First-principles data

rock-salt KCl in Fm-3m | PBEsol (remark: without LO-TO splitting) | highest zone-center phonon frequency 139 cm⁻¹ [experiment: highest zone-centre phonon = 145.4 cm⁻¹]
B2 TiRu in Pm-3m, cubic, ε_biax = +3% in the (110) plane | PET-OMat-S (machine-learned potential) (remark: without LO-TO splitting) | highest zone-center phonon frequency 206 cm⁻¹
SiGe in R-3m, rhombohedral | PBEsol (remark: without LO-TO splitting) | highest zone-center phonon frequency 481 cm⁻¹ [experiment: Si0.5Ge0.5 (diamond-type random alloy, Fd-3m): highest zone-centre phonon = 490 cm⁻¹ (film, 300 K, Raman scattering)]
rock-salt LiBr in Fm-3m, cubic | PET-OMAD-S (machine-learned potential) (remark: without LO-TO splitting) | highest zone-center phonon frequency 175 cm⁻¹ [experiment: LiBr (Fm-3m): highest zone-centre phonon = 170 cm⁻¹ (film, far-infrared transmission)]
Ir3Cu in P-6m2, hexagonal | PET-OMAD-S (machine-learned potential) (remark: without LO-TO splitting) | highest zone-center phonon frequency 237 cm⁻¹
tetragonal YC2 in I4/mmm, tetragonal, under uniaxial strain of -3% in the [001] direction, other dimensions fixed | r2SCAN (remark: without LO-TO splitting) | highest zone-center phonon frequency 1743 cm⁻¹
Cd2BeSeTe2 in I-4m2, tetragonal | PET-OMat-S (machine-learned potential) (remark: without LO-TO splitting) | highest zone-center phonon frequency 436 cm⁻¹
TiVB2 in P4/mmm | MACE-MPA-0 (machine-learned potential) (remark: without LO-TO splitting) | highest zone-center phonon frequency 662 cm⁻¹
rock-salt CaO, under 10 GPa pressure | PBEsol (remark: without LO-TO splitting) | highest zone-center phonon frequency 327 cm⁻¹ [experiment: CaO (Fm-3m) at ambient pressure: highest zone-centre phonon = 295 cm⁻¹ (infrared dielectric response)]
KZnAs in P63/mmc, hexagonal, uniaxial [0001] strain of +0.5% | PBEsol (remark: without LO-TO splitting) | highest zone-center phonon frequency 243 cm⁻¹
AuPd2AgSn2 in P-3m1 | PBEsol (remark: without LO-TO splitting) | highest zone-center phonon frequency 172 cm⁻¹
CaScSiH in P-6m2 | LDA (remark: without LO-TO splitting) | highest zone-center phonon frequency 1197 cm⁻¹